Simulation summary

DFT-r2SCAN run on As₂CaCd₂ (P-3m1) finished: magnetic moment = 0.00 μB per atom
DFT-r2SCAN run on AlCuP₂S₆ (P2₁/c) finished: formation energy = -0.55 eV per atom
DFT-PBEsol run on AsSe₄Th₅ (Immm) finished: shear modulus = 32 GPa, Young's modulus = 89 GPa
r²SCAN+rVV10 run on As₃Ge₃K (Pnma) finished: density = 4.53 g/cm³, energy above competing phases = 12 meV/atom, cohesive energy = 3.43 eV/atom
r²SCAN+rVV10 run on Bi₂OSr₄ (I4/mmm) finished: density = 5.97 g/cm³, energy above competing phases = -72 meV/atom, cohesive energy = 3.98 eV/atom
r²SCAN+rVV10 run on (103) Ag₂Sc surface (I4/mmm) finished: work function = 4.06 eV
DFT-r2SCAN run on (301) Al₃TaTi₄ surface (I4/mcm) finished: surface energy = 2.15 J/m²
DFT-r2SCAN run on FeMoTa₄ (Cmmm) finished: magnetic moment = 0.00 μB per atom
r²SCAN+rVV10 run on KSH (P21/m), (100) surface finished: surface energy = 0.27 J/m²
r²SCAN+rVV10 run on Ba3Lu4O9 (R3) finished: elongation of the equilibrium shape = 1.03, sphericity of the equilibrium shape = 0.924
the study of adsorption in HSE06+D4 (starting from r²SCAN's structures) run on (11-21) InPdSm surface (P-62m) (remark: on one of two sides that nearly tie) finished: adsorption energy of H by HSE06+D4 = -0.70 eV, adsorption energy of S by HSE06+D4 = -2.62 eV, adsorption energy of H less that of S by HSE06+D4 = 1.92 eV
r²SCAN+rVV10 run on Ca3Cd4Sn4 (Immm) finished: magnetic moment = 0.00 μB per atom
DFT-r2SCAN run on ZnGa2Se4 (P-42m) finished: theoretical band gap = 1.68 eV; vs lab value: ZnGa2Se4 (defective stannite, I-42m): band gap 2.44 eV (single crystal, 0 K, temperature-dependent optical absorption)
the study of doping limits (r²SCAN+rVV10, against HSE06's band edges) run on Ba3Al2P4 (C2/c) finished: p-type doping limit above the valence-band top = -0.01 eV, n-type doping limit below the conduction-band bottom = -0.34 eV
DFT-HSE06 run on thortveitite-type As₂Ca₂O₇ finished: theoretical band gap = 5.71 eV
r²SCAN+rVV10 run on Ca₄O₅Zn (I4) finished: density = 3.94 g/cm³, energy above competing phases = 58 meV/atom, cohesive energy = 5.38 eV/atom
r²SCAN+rVV10 run on (0001) Al₂Fe₃Ge surface (P-3m1), treated as non-magnetic finished: surface energy = 2.81 J/m²
derived from HSE06, and from the study of self-trapping (r²SCAN+rVV10, with the carrier's self-interaction removed), with any spin-orbit correction run on Li₅O₅Sb (C2/m) finished: theoretical band gap, with any spin-orbit shift, less the depth of the self-trapped electron's level = 3.01 eV
r²SCAN+rVV10 run on Ge₃Pb (P-4m2) finished: mean surface energy of the equilibrium shape = 0.72 J/m², share of the equilibrium shape on its main form of face = 52 %, flatness of the equilibrium shape = 1.05, elongation of the equilibrium shape = 1, sphericity of the equilibrium shape = 0.95, formation energy of a 5 nm particle = 0.341 eV per atom
DFT-r2SCAN run on (061) InNi₂Y₂ surface (Cmmm), treated as non-magnetic finished: work function = 3.47 eV
r²SCAN, Reuss's bound at 300 K run on Al₈Fe₄La (I4/mmm) finished: Reuss bulk modulus at 300 K by r2SCAN = 101.4 GPa
r²SCAN+rVV10 run on Ag2HgSnTeSe3 (Cm) finished: volume = 28.9 Å³ per atom
DFT-r2SCAN run on BaHf(BO3)2 (R-3) finished: binding energy of a hydrogen-like donor = 241.1 meV, orbital radius of a hydrogen-like donor = 2.8 Å, static permittivity that screens a point charge = 12.8
DFT-r2SCAN run on Er2V2O7 (Fd-3m) finished: shear modulus = 101 GPa, Young's modulus = 262 GPa
DFT-r2SCAN run on CuNaO (I4/mmm) finished: formation energy = -1.10 eV per atom
the study of a defect in HSE06 (in r²SCAN's lattice) run on ZnCN2 (I-42d), interstitial Ni finished: defect's donor level by HSE06, below the conduction-band bottom = 2.01 eV, defect's acceptor level by HSE06, above the valence-band top = 3.96 eV, defect's deepest level by HSE06, from the nearer band edge = 2.01 eV
DFT-r2SCAN run on (130) BN₂Ti₄ surface (Cmcm) finished: surface energy = 2.10 J/m²
r²SCAN+rVV10 run on HfSe₅ (Cmcm) finished: bulk modulus = 31 GPa
r²SCAN+rVV10 run on NiSb₁₅Si₁₆Te₄₈ (R3) finished: density = 5.50 g/cm³, energy above competing phases = 8 meV/atom, cohesive energy = 3.18 eV/atom, states at Fermi level = 0.11 per eV per atom
r²SCAN+rVV10 run on Ba₂GeSe₄ (Ama2) finished: magnetic moment = 0.00 μB per atom
DFT-r2SCAN run on β-NiZn (Pm-3m) finished: shear modulus = 56 GPa, Young's modulus = 151 GPa
DFT-r2SCAN run on Mg₄O₉Sb₂ (P-3c1) finished: magnetic moment = 0.00 μB per atom